DFT results

tetragonal ScBa<sub>2</sub>NbO<sub>6</sub> (space group P4/mmm, no. 123); MACE-MPA-0 (machine-learned potential); average volume per atom 14.6 Å³/atom
monoclinic W<sub>2</sub>MoGe<sub>3</sub>Si<sub>3</sub> (space group Cm, no. 8); GGA-PBE; a-axis lattice constant 12.33 Å; cell parameter along the b axis 4.648 Å; length of lattice vector c 4.653 Å; density ρ 9.720 g/cc; mean nearest-neighbour (NN) spacing 2.624 Å; conventional unit cell angle β 101.0 degrees
tetragonal RuIrSi<sub>4</sub> (space group P4/mmm, no. 123); r²SCAN (remark: doubtful: it includes the strain energy of another functional's geometry); E<sub>form</sub> -0.37 eV/atom
monoclinic CaZrO<sub>3</sub> (space group Cm, no. 8); r²SCAN; E<sub>form</sub> -3.53 eV/atom [experiment: CaZrO3 (Pnma): formation enthalpy = -1776 kJ/mol (powder, 298.15 K, hydrofluoric acid solution calorimetry)]